At the vdW-DF-C09 level, a V_Te⁰ center in PtZrS₃Te (space group No. 156) (24-atom simulation cell) shows a computed highest occupied to lowest unoccupied eigenvalue gap of 0.000 eV.

At the HSE06 hybrid DFT level, a film, in (100) orientation, of MoTa₄ (film thickness ~11 Å, {210}-oriented with respect to the parent cubic axes, Zr in place of the outermost Ta) shows a DOS within ~0.2 eV of E_F of 0.896 states/eV per atom.

At the GGA-PBEsol level, Cr3Si-type PtV₃ shows a volume of 13.4 Å3/atom. Experimentally, PtV3 (Pm-3n) has a volume of 13.95 Å³/atom (diffraction).

According to GGA-PBEsol, a Mg_Sr⁰ center in Bi₄Mg₅Sr (space group No. 164) (40-atom simulation cell) has a computed highest occupied to lowest unoccupied eigenvalue gap of 0.000 eV.

According to GGA-PBEsol, the (001) surface of TiNiSi-type AlPdY (film thickness 7.7 Å) has an E_surf of 1.58 J m-2.

According to PET-OMat-S (machine-learned potential), Ni₂PtTi₂ (space group No. 127) has a formation energy from the elements of -0.64 eV/atom.

At the r2SCAN meta-GGA level, a nanosheet of Sb₆S₄Te₅ shows a computed largest E_g near the Fermi energy of 0.947 eV and a computed highest occupied to lowest unoccupied eigenvalue gap of 0.947 eV.

At the rVV10 level, a V_I⁰ center (next to 1 Bi, 8 I, 4 O and 4 Y) in BiYO₂I₂ (space group No. 99) (24-site supercell, all Δμ = 0 relative to the elemental phases) shows a formation energy of 3.70 eV.

According to BEEF-vdW, a Mn_Cr center in Fe₂CrCSn (space group No. 123) (16.7% Mn-doped) has a DOS within ~0.4 eV of E_F of 0.841 states/eV per atom, a spin polarization ratio near the Fermi energy of -24.37 %, a total spin magnetic moment of the cell of 22.06 μ_B and a maximum local spin moment of 1.620 μ_B.

At the r2SCAN meta-GGA level, the (100) surface of Ag₅PdBa₆ (space group No. 65) (film thickness 8.4 Å) shows a computed E_gap of 0.00 eV.

According to HSE06 hybrid DFT, GdF3 (space group Pnma) has a maximum local spin moment of 6.845 μ_B.

According to HSEsol, the (010) surface of MgZnSe2 (space group Pmc21) (21.3 Å film) has a computed E_gap of 2.88 eV.

According to MACE-MPA-0 (machine-learned potential), KAgC2 (space group P4/mmm) has a shear modulus (VRH average) of 19.42 GPa, a Young's modulus (Voigt–Reuss–Hill average) of 49.70 GPa, an elastic modulus C11 of 45.33 GPa, an elastic modulus C12 of 18.72 GPa, an elastic modulus C13 of 8.43 GPa and an elastic modulus C33 of 246.1 GPa.

According to HSE06+D3, a nanosheet of Mo₂Se₃Te (space group No. 10) (layer count 1) has a computed lowest direct band-gap energy E_dir of 1.920 eV. Measurements on Mo2Se3Te (alloy, P63/mmc) find an optical gap of 1.42 eV (1 layer, photoluminescence peak).

According to r2SCAN meta-GGA, a Hᵢ⁰ center in Sn₂TiWS₈ (space group No. 12) (24-site supercell, all Δμ = 0 relative to the elemental phases) has a formation energy of 2.57 eV.

According to r2SCAN meta-GGA, ZnCuY (space group No. 157) has a cell parameter a of 7.029 Å and a cell length c of 3.900 Å.